PBE+D3 run on BaSr3Hg2Bi4 (space group Cm) finished: formation energy per atom = -0.67 eV per atom
DFT (PBE) run on RhTaO4 (space group I41md) (remark: doubtful: it includes the strain energy of another functional's geometry) finished: formation energy per atom = -1.88 eV per atom
r2SCAN meta-GGA run on cubic Y4P2S3 (space group P-43m) (remark: doubtful: it includes the strain energy of another functional's geometry) finished: formation energy per atom = -1.59 eV per atom
DFT (PBEsol) run on tetragonal BaPbZr2O6 (space group P4/mmm) finished: formation energy per atom = -2.97 eV per atom
r2SCAN+rVV10 run on SrCaTiRuO6 (space group Pmmm) (remark: doubtful: it includes the strain energy of another functional's geometry) finished: formation energy per atom = -2.80 eV per atom
DFT-LDA run on orthorhombic TiSnS4 (space group Imma) finished: formation energy per atom = -1.00 eV per atom
DFT (PBEsol) run on Na2HgSI (space group P4/mmm) (remark: doubtful: it includes the strain energy of another functional's geometry) finished: formation energy per atom = -0.85 eV per atom
optB88-vdW run on orthorhombic ordered TaW0.5Mo0.5Si4 (space group Cmm2) finished: formation energy per atom = -0.20 eV per atom
DFT (PBEsol) run on cubic ZrSiO4 (zirconium orthosilicate) (space group F-43m) finished: formation energy per atom = -3.05 eV per atom [lab value: ZrSiO4 (I41/amd): formation enthalpy -2024 kJ/mol (298 K, NIST-JANAF thermochemical tables)]
PET-OMat-S (machine-learned potential) run on monoclinic Ta2TiVSe8 (space group C2/m) finished: formation energy per atom = -0.72 eV per atom
DFT (PBE) run on normal spinel magnesium gallate finished: formation energy per atom = -2.13 eV per atom
SevenNet-l3i5 (machine-learned potential) run on trigonal ScAl3O6 (space group P-3m1) finished: formation energy per atom = -3.07 eV per atom
LAK run on cubic Ni4CuAgTe8 (space group F-43m) (remark: doubtful: it includes the strain energy of another functional's geometry) finished: formation energy per atom = -0.08 eV per atom
vdW-DF-cx run on trigonal ZrTa2C3 (space group P-3m1) (remark: doubtful: it includes the strain energy of another functional's geometry) finished: formation energy per atom = -0.88 eV per atom
r2SCAN meta-GGA run on rhombohedral ordered Cd0.8Zn0.2S0.6Se0.4 (space group R3m) (remark: doubtful: it includes the strain energy of another functional's geometry) finished: formation energy per atom = -0.77 eV per atom
vdW-DF-cx run on tetragonal Ba3SnO5 (space group I4/mcm) (remark: doubtful: it includes the strain energy of another functional's geometry) finished: formation energy per atom = -2.64 eV per atom